Computed values

According to GW (G0W0 from PBEsol), SrCa5O6 (C2/m) (-1% biaxial strain in the (001) plane) has a theoretical band gap of 5.66 eV.

At the HSE06 level, Zn4SSe3 (Cm) (-1.5% biaxial strain in the (001) plane) shows a theoretical band gap of 2.58 eV.

At the DD-RSH-CAM level, ordered CsCuClI0.5Br0.5 (Amm2) (+4.5% uniaxial strain along [001], other dimensions held) shows a theoretical band gap of 5.20 eV.

According to r2SCAN, ordered NaBr0.75Cl0.25 (Pm-3m) has a theoretical band gap of 5.24 eV.

At the r2SCAN level, GaAl2BP4 (R3m) shows a theoretical band gap of 1.22 eV.

At the PBEsol level, AgCo2BO4 (I-42m) (remark: not the ground state; doubtful: the gap is so narrow that the bands may be crossed or inverted) shows a theoretical band gap of 0.04 eV.

At the RS-DDH+SOC level, Ca2PbBr6 (C2/m) (+1.2% biaxial strain in the (001) plane) shows a theoretical band gap of 4.57 eV.

At the ωB97X level, ordered Cs0.5K0.5MgSb (P4mm) shows a theoretical band gap of 5.17 eV.

Measurements on unstrained ZrO2 (tetragonal, P42/nmc) find a band gap of 5.8 eV. At the HSE12 level, tetragonal ZrO2 (+1% uniaxial strain along [100]) shows a theoretical band gap of 6.16 eV.

Experimentally, unstrained ZrSiO4 (body-centred tetragonal, I41/amd) has a band gap of 6.5 eV (approximate). According to HSE06, reidite (ZrSiO4) (+2.4% biaxial strain in the (001) plane, other dimensions held) has a theoretical band gap of 5.75 eV.

Experiment gives unstrained Sr2CuO3 (single-chain cuprate, Immm) a band gap of 1.5 eV. At the LAK level, Sr2CuO3 (Immm) (+1.2% biaxial strain in the (001) plane) shows a theoretical band gap of 0.00 eV.

At the HSE03 level, Hf2CdC (R3m) shows a theoretical band gap of 0.00 eV.

According to evGW0@r2SCAN, Al3Ga2NPAs3 (Cm) has a theoretical band gap of 1.45 eV.

At the GFN1-xTB (tight binding) level, Ge7C (Amm2) (-1.6% biaxial strain in the (001) plane) shows a theoretical band gap of 0.00 eV.

At the HSE06 level, SnPb3S8 (P422) (remark: doubtful) shows a theoretical band gap of 0.46 eV.

According to PBEsol, YSc2AlN4 (R-3m) (-1.6% biaxial strain in the (10-10) plane) has a theoretical band gap of 0.00 eV.

According to OFR2, Na2LaBiTeS3 (Pm) has a theoretical band gap of 1.94 eV.

At the HSE06 level, LaIr3Ge2 (P6/mmm) shows a theoretical band gap of 0.00 eV.

At the HSE06 level, PtHg2Zn3 (P4/mmm) shows a theoretical band gap of 0.00 eV.

At the HSE06 level, YSAt (P21/m) shows a theoretical band gap of 3.44 eV.

At the LDA level, NiGe (P4/nmm) (-3% biaxial strain in the (110) plane) shows a theoretical band gap of 0.00 eV.

According to B3PW91, ordered Ba0.5Sr0.5Te (P4/mmm) (at 1 GPa) has a theoretical band gap of 2.73 eV.

Experiment gives unstrained VO2 (phase not stated) a band gap of 0.6 eV (approximate value). At the HSE06 level, paramontroseite VO2 (+2.4% biaxial strain in the (010) plane) (remark: doubtful) shows a theoretical band gap of 1.16 eV.

According to HSE06, TaZrWMo (P4mm) has a theoretical band gap of 0.00 eV.

In the lab, unstrained SnO (P4/nmm) shows a band gap of 0.7 eV. At the HSEsol level, alpha-SnO (P4/nmm) (-3% uniaxial strain along [110], other dimensions held) shows a theoretical band gap of 0.00 eV.

According to HSE06, TiSeTe (P3m1) (on the lattice of MnSeTe) has a theoretical band gap of 0.00 eV.

Experimentally, PbS0.5Se0.5 (alloy, Fm-3m) has a band gap of 0.33 eV (300 K). According to TASK, ordered PbS0.5Se0.5 (R-3m) has a theoretical band gap of 1.39 eV.

According to HSE06, ZrW2S5Se (Cm) (+2.25% biaxial strain in the (001) plane) has a theoretical band gap of 0.00 eV.

At the HSE06 level, Ga3P2As (C222) shows a theoretical band gap of 2.03 eV.

At the HSE06 level, SrMg2SbBi (P3m1) (on the lattice of BaMg2SbBi) shows a theoretical band gap of 1.26 eV.

At the SG4 level, BaSrBiTaO6 (R3) shows a theoretical band gap of 2.64 eV.

At the TASK level, CsRb3TeHI (Imm2) (+4.5% shear strain between [100] and [010]) shows a theoretical band gap of 4.58 eV.